Calculated properties

Calculations on CuLi2F3 [I4/mmm] with PET-MAD-S 1.6 (machine-learned potential) (remark: doubtful: it relaxed to a cell whose proportions differ from the given one's by over 8%; without LO-TO splitting) yield a highest-frequency Γ mode without LO–TO splitting of 470 1/cm.
With SevenNet-l3i5 (machine-learned potential), we obtain for a 2D slab of ordered Mg0.5Hg0.5Br2 an E_f of -1.05 eV atom⁻¹.
With PBEsol, we obtain for CsKCdSe2 [P-4m2] a harmonic mean of the directional hole effective masses of 1.127 m0, a G_VRH of 8.61 GPa, a Hill-averaged Young's modulus of 23.31 GPa, a stiffness matrix element C11 of 36.10 GPa and a stiffness matrix element C12 of 20.11 GPa.
With PW91, we obtain for hcp Ag [P6_3/mmc] a DOS near E_F (about ±0.2 eV) of 0.287 states/eV per atom.
Calculations on AgCrS2 [R3m] (under biaxial strain of -4.5% in the (0001) plane) with revTPSS yield a maximum local spin moment of 2.810 Bohr magnetons. Experiment gives AgCrS2 (R3m) an ordered moment of 2.66 μB (for Cr, at 1.5 K, by neutron diffraction, on a powder).
With LDA, we obtain for CoNi2Si6 [Immm] an a-axis lattice constant of 3.760 Å, a b of 5.322 Å, a cell length c of 11.26 Å, a mass per unit volume of 5.084 g/cm^3, a mean nearest-neighbor separation of 2.290 Å and a minimum first-shell coordination distance d_min of Ni of 2.306 Å.
With PBEsol, we obtain for ordered Ba0.5Sr0.5TiO3 [Amm2] (under biaxial strain of +3% in the (001) plane) a calculated minimum vertical band gap of 2.223 eV. Experiment gives Ba0.5Sr0.5TiO3 (alloy, Pm-3m) a smallest direct gap of 3.96 eV (film, optical transmittance).
With revPBE, we obtain for TaP [P-6m2] (using the MoP cell parameters) a DOS near E_F (about ±0.2 eV) of 0.155 states/eV per atom and an avg. Fermi velocity v_F of 4.478 10⁵ m/s.
With rev-vdW-DF2, we obtain for GeSb2S4 [R3m] a mean atomic volume of 23.2 Å³ per atom.
Calculations on GeZnSi2O6 [R3] with PBEsol yield a mean atomic volume of 12.3 Å³ per atom.
With r2SCAN, we obtain for ordered TiSi0.5Ge1.5 [C2] a mean atomic volume of 15.4 Å³ per atom.
With PBEsol, we obtain for La4CuGaO8 [C2/m] (remark: doubtful) a harmonic mean of the directional hole effective masses of 1.184 m0.
Calculations on Ba2TiSnO6 [P4/mmm] with HSE06 yield a calculated minimum vertical band gap of 3.538 eV.
With PBEsol, we obtain for LuIn3 [Pm-3m] a mean atomic volume of 23.2 Å³ per atom. As measured, LuIn3 (Pm-3m) has a volume of 23.59 Å³/atom (diffraction).
With PBEsol, we obtain for InGa2As2Sb [I-4m2] an E_f of -0.18 eV atom⁻¹.
With WC, we obtain for Sn4GeSi7 [Cm] a DOS near E_F (about ±0.4 eV) of 0.151 states/eV per atom.
With r2SCAN, we obtain for ordered Sn0.125Si0.375Ge0.5 [P3m1] a DOS near E_F (about ±0.2 eV) of 0.061 states/eV per atom.
With HSE06@PBE, we obtain for spinel ZnIn2O4 [Fd-3m] (+1.2% axial strain in the [001] direction) a calculated minimum vertical band gap of 2.610 eV.
Calculations on wurtzite GaP with PET-OMat-S (machine-learned potential) yield a K_0 of 77 GPa. As measured, GaP (F-43m) has a bulk modulus of 88.3 GPa.
With LDA, we obtain for a 2D slab of ScTeCl (+1% uniaxial strain along the shortest lattice vector) an electron affinity χ of 5.08 eV.
With PET-OMat-S (machine-learned potential), we obtain for MoAl2B2 [Imm2] a mean atomic volume of 12.6 Å³ per atom.
Calculations on KScTi2O6 [P4/mmm] with MACE-MPA-0 (machine-learned potential) yield an E_f of -2.93 eV atom⁻¹.
With LDA, we obtain for ordered AlP0.5As0.25Sb0.25 [P-42m] an electron effective mass of 0.22 m0.
With PBE, we obtain for K2TeOF4 [Cmcm] a calculated bandgap energy of 4.82 eV.
With PBE, we obtain for ordered Sc0.5Ga0.5N [P3m1] (using the ScAlN2 cell parameters) a calculated minimum vertical band gap of 2.429 eV.
Calculations on Pb2ZrTiO6 [P4mm] with PBE yield an E_f of -2.42 eV atom⁻¹.
Calculations on Co2Cu [P-3m1] (under biaxial strain of -1% in the (0001) plane) with PBEsol yield a mean atomic volume of 10.6 Å³ per atom.
With PBE, we obtain for ordered Ba0.5Sr0.5HfO3 [I-42m] (under biaxial strain of +1% in the (110) plane) a calculated minimum vertical band gap of 3.906 eV.
Calculations on La2NiZrO6 [P4/mmm] with PBE (remark: doubtful: it includes the strain energy of another functional's geometry) yield an E_f of -2.75 eV atom⁻¹.
With r2SCAN, we obtain for Pt3NiGe2Si2 [Pm] (ε_biax = -4.5% in the (001) plane, all other strains zero) a DOS near E_F (about ±0.2 eV) of 0.256 states/eV per atom.
With PBEsol, we obtain for ordered HgS0.5Se0.5 [Pmn2_1] a mean atomic volume of 27.2 Å³ per atom.
With TPSS, we obtain for DyPtBi [F-43m] a DOS near E_F (about ±0.2 eV) of 2.554 states/eV per atom, an avg. Fermi velocity v_F of 0.523 10⁵ m/s, a spin polarisation near the Fermi level of -93.34 % and a maximum local spin moment of 4.586 Bohr magnetons.